Calculated properties

C2 Si1 Ta1 (No. 186) by LDA (remark: without LO-TO splitting) -> top zone-centre optical mode 725 cm⁻¹
C3 W2 Zr2 (No. 160) by PET-OMat-S (machine-learned potential) (remark: without LO-TO splitting) -> top zone-centre optical mode 649 cm⁻¹
Ca1 F3 Rb1 (No. 221) by LDA (remark: without LO-TO splitting) -> top zone-centre optical mode 456 cm⁻¹
In3 Li5 O4 (No. 3) by SevenNet-l3i5 (machine-learned potential) (remark: without LO-TO splitting) -> top zone-centre optical mode 749 cm⁻¹
fluorite-type CoSi2, +1.2% isotropic strain within the (001) plane by GFN1-xTB (tight binding) (remark: without LO-TO splitting) -> top zone-centre optical mode 331 cm⁻¹
Al1 N1 P2 Sb2 (No. 156) by PBE (remark: without LO-TO splitting) -> top zone-centre optical mode 457 cm⁻¹
WZ GaAs, [11-20] axis strained uniaxially by +2.4% by PET-OMAD-S (machine-learned potential) (remark: without LO-TO splitting) -> top zone-centre optical mode 252 cm⁻¹ [experimental value: GaAs (P63mc): highest zone-centre phonon 267 cm⁻¹ (nanostructure, Raman scattering at room temperature)]
Ge1 O6 Si1 Sn2 (No. 146) by MACE-MPA-0 (machine-learned potential) (remark: without LO-TO splitting) -> top zone-centre optical mode 688 cm⁻¹
tetragonal BaTiO3 (No. 99) by PBEsol+U (remark: doubtful; without LO-TO splitting) -> top zone-centre optical mode 478 cm⁻¹ [experimental value: highest zone-centre phonon 515 cm⁻¹ (single crystal, Raman)]
CaS (Fm-3m), on the lattice of CaSe by PBE (remark: without LO-TO splitting) -> top zone-centre optical mode 152 cm⁻¹ [experimental value: unstrained CaS (Fm-3m): highest zone-centre phonon 229 cm⁻¹ (single crystal, infrared reflection)]
InVC2 (P63mc) by PBEsol (remark: without LO-TO splitting) -> top zone-centre optical mode 893 cm⁻¹
Cr1 O8 V3 (No. 65) by MACE-MPA-0 (machine-learned potential) (remark: without LO-TO splitting) -> top zone-centre optical mode 617 cm⁻¹
half-Heusler NbFeSb by PBE (remark: without LO-TO splitting) -> top zone-centre optical mode 258 cm⁻¹
Br5 Mg4 P1 (No. 189), in the Mg4PCl5 lattice by PBE (remark: without LO-TO splitting) -> top zone-centre optical mode 421 cm⁻¹
Se2 Ti1, 2D sheet by PBEsol (remark: without LO-TO splitting) -> top zone-centre optical mode 309 cm⁻¹
Cd1 Mg1 S1 Se1 (No. 160), [0001] axis strained uniaxially by +1.2% by PET-OMat-S (machine-learned potential) (remark: without LO-TO splitting) -> top zone-centre optical mode 317 cm⁻¹
N2 W1 (No. 194) by PBE (remark: without LO-TO splitting) -> top zone-centre optical mode 1088 cm⁻¹
Al1 Ga2 N3 (No. 36), [010] axis strained uniaxially by +2.4% by PBEsol (remark: without LO-TO splitting) -> top zone-centre optical mode 692 cm⁻¹
hcp Ti, applied [0001]–[1-100] shear of +3.6% by GFN1-xTB (tight binding) (remark: without LO-TO splitting) -> top zone-centre optical mode 305 cm⁻¹
O6 Sn1 Ti2 (No. 21), in the SnGe2O6 lattice by PBEsol (remark: without LO-TO splitting) -> top zone-centre optical mode 1070 cm⁻¹
S2 W1, 2D sheet, in-plane strain: +3%, biaxial by r2SCAN (remark: without LO-TO splitting) -> top zone-centre optical mode 420 cm⁻¹
cubic ZrN by PW91 (remark: without LO-TO splitting) -> top zone-centre optical mode 477 cm⁻¹
CaPbSe2 (R-3m) by PBEsol (remark: without LO-TO splitting) -> top zone-centre optical mode 196 cm⁻¹
Al2 B2 P1 Sb3 (No. 187) by PBE+D3(BJ) (remark: without LO-TO splitting) -> top zone-centre optical mode 936 cm⁻¹